Computed values

CaMgTe2 (I-42d) by HSEsol => volume 37.9 Å³ per atom
Cs4Co2Fe2O9 (C2) by r2SCAN+rVV10 => volume 20.6 Å³ per atom
Lu4Ni2C5 (Pmm2) by r2SCAN => volume 13.1 Å³ per atom
VFeCoBe (R-3m) by PBEsol => volume 9.9 Å³ per atom
K2PtAs2 (Pnma) by r2SCAN => volume 31.8 Å³ per atom
Rh3Sn (I4/mmm), ISPIN = 1 by r2SCAN => volume 15.1 Å³ per atom
Cs2Sn2S5 (I-42m) by r2SCAN+rVV10 => volume 34.7 Å³ per atom
NaPbGdCl6 (P-1) by r2SCAN => volume 27.2 Å³ per atom
AlZr3O3N3 (R-3) by r2SCAN => volume 12.0 Å³ per atom
ZrH3 (Pm-3n) by PBE => volume 7.2 Å³ per atom
RuRh2Pd5 (P4/mmm) by PBE => volume 14.8 Å³ per atom
VS (P6_3mc) by PBE => volume 13.5 Å³ per atom [experiment: VS (P63/mmc): volume 14.21 Å³/atom (diffraction)]
RbCuTe4 (P2_12_12_1) by r2SCAN+rVV10 => volume 32.9 Å³ per atom
Mg3Co4Ge4 (Immm), no spin by r2SCAN => volume 14.5 Å³ per atom
Cs2GaSbBr6 (Fm-3m) by r2SCAN+rVV10 => volume 35.8 Å³ per atom
CuCd(OH)4 (Pm) by r2SCAN+D4 => volume 9.2 Å³ per atom
Ba3Sb2 (P-3m1) by r2SCAN => volume 44.9 Å³ per atom
Sr2PBr (R-3m) by HSEsol => volume 30.9 Å³ per atom
Th2Pd5In4 (R3m) by r2SCAN => volume 21.7 Å³ per atom
MgClF (P4/nmm) by rev-vdW-DF2 => volume 15.3 Å³ per atom
Te6BrCl2 (Cm) by HSE06+D3 => volume 30.2 Å³ per atom
PbGeO3 (Pm-3m) by r2SCAN => volume 11.3 Å³ per atom [experiment: PbGeO3 (R-3): volume 17.08 Å³/atom (293 K, diffraction)]
hexagonal LiZnSb (P6_3mc) by PBE => volume 20.7 Å³ per atom
Sc2OsPt (Fm-3m) by r2SCAN => volume 16.9 Å³ per atom
GeReF8 (P4/mmm) by r2SCAN+rVV10 => volume 11.7 Å³ per atom
Lu4Al2O (I4/mmm) by r2SCAN => volume 22.1 Å³ per atom
LuF3 (Pm-3m) by r2SCAN => volume 19.4 Å³ per atom
TiIrSn (C2/m) by r2SCAN => volume 19.2 Å³ per atom
Na3WN3 (Cmc21) by r2SCAN => volume 15.4 Å³ per atom [experiment: Na3WN3 (Cc): volume 15.37 Å³/atom (293 K, diffraction)]
AlAsO4 (I4_1md) by PBE => volume 9.3 Å³ per atom [experiment: AlAsO4 (P3121): volume 13.66 Å³/atom (diffraction)]
UNbO4Cl2 (P-1) by r2SCAN+rVV10 => volume 19.2 Å³ per atom
RbNaO (P4/nmm) by HSE06 => volume 18.0 Å³ per atom